{"compound": "LaBiAl2O6", "space_group": "P4/mmm", "method": "AM05", "theoretical bandgap energy [eV]": 2.9}
{"compound": "Ru2Ni3Al3Si2", "space_group": "Amm2", "system": "+2% biaxial strain in the (001) plane", "method": "hybrid DFT (HSE06)", "theoretical bandgap energy [eV]": 0.0}
{"compound": "C4S6", "space_group": "P21/c", "system": "-1% equibiaxial strain in (010)", "method": "DD-RSH-CAM", "theoretical bandgap energy [eV]": 3.3}
{"compound": "LaHfNO2", "space_group": "Pmma", "method": "mBJ", "theoretical bandgap energy [eV]": 1.8, "measured": "LaHfNO2 (Pnma): band gap 3.35 eV"}
{"compound": "LaGa2", "space_group": "P6/mmm", "system": "-1% uniaxial strain parallel to [1-100]", "method": "HISS", "theoretical bandgap energy [eV]": 0.0, "measured": "unstrained LaGa2 (P6/mmm): band gap 0 eV (a metal, no gap)"}
{"compound": "GaAl3BAs5", "space_group": "R3m", "system": "7% unlike-species pairs, R3m ordering", "method": "hybrid DFT (HSE06)", "theoretical bandgap energy [eV]": 0.9}
{"compound": "CaIn2O4", "space_group": "R-3m", "system": "cell parameters taken from SrIn2O4", "method": "DFT (LDA)", "theoretical bandgap energy [eV]": 0.6, "measured": "unstrained CaIn2O4 (orthorhombic, Pnma): band gap 3.88 eV (powder, diffuse reflectance)"}
{"compound": "RhNi2Sn", "space_group": "P4/mmm", "method": "DFT (LDA)", "theoretical bandgap energy [eV]": 0.0}
{"compound": "BaFe4O7", "space_group": "P63/m", "system": "+1.5% uniaxial strain parallel to [1-100]", "method": "HSE12", "remark": "not the ground state", "theoretical bandgap energy [eV]": 3.3}
{"compound": "Cs2TlCl5", "space_group": "I4mm", "method": "B3PW91", "theoretical bandgap energy [eV]": 3.9}
{"compound": "Rn", "space_group": "Fm-3m", "method": "rVV10", "theoretical bandgap energy [eV]": 4.3}
{"compound": "Co3Ni3Pd2", "space_group": "Pmmm", "method": "hybrid DFT (HSE06)", "theoretical bandgap energy [eV]": 0.0}
{"compound": "C5H4N2S2", "space_group": "P21/m", "method": "HSE06+D3(BJ)", "theoretical bandgap energy [eV]": 1.6}
{"compound": "Nb2AlN", "space_group": "P63/mmc", "system": "+2.4% equibiaxial strain in (10-10)", "method": "hybrid DFT (HSE06)", "theoretical bandgap energy [eV]": 0.0}
{"compound": "Ge2Te5", "space_group": "C2/m", "system": "shear strain of +5.4% between the [100] and [010] directions", "method": "hybrid DFT (HSE06)", "theoretical bandgap energy [eV]": 0.8}
{"compound": "TaPd", "space_group": "P4/nmm", "system": "+1.5% equibiaxial strain in (001)", "method": "LDA+SOC", "theoretical bandgap energy [eV]": 0.0}
{"compound": "LiAg2Cl3", "space_group": "Cmcm", "method": "hybrid DFT (HSE06)", "theoretical bandgap energy [eV]": 2.6}
{"compound": "CdCl2", "system": "two-dimensional crystal", "method": "hybrid DFT (HSE06)", "theoretical bandgap energy [eV]": 5.2}
{"compound": "Au4AgCuAl2", "space_group": "R-3m", "method": "DFT (PBEsol)", "theoretical bandgap energy [eV]": 0.0}
{"compound": "O", "space_group": "P41212", "system": "pressure: 6 GPa", "method": "LC-ωPBE", "remark": "doubtful", "theoretical bandgap energy [eV]": 8.5}
{"compound": "ZrSnSe2S2", "space_group": "P-4", "system": "+2.4% (110) biaxial strain, out-of-plane dimension fixed", "method": "GLLB-SC", "theoretical bandgap energy [eV]": 2.3}
{"compound": "NbMo7", "space_group": "P4/mmm", "system": "pressure: 20 GPa", "method": "hybrid DFT (HSE06)", "theoretical bandgap energy [eV]": 0.0}
{"compound": "Cs2KGaF6", "space_group": "Fm-3m", "system": "+2% uniaxial strain parallel to [001]", "method": "DFT (r2SCAN)", "theoretical bandgap energy [eV]": 7.2}
{"compound": "BeAu2GeSe4", "space_group": "Ama2", "method": "DFT (PBEsol)", "theoretical bandgap energy [eV]": 0.0}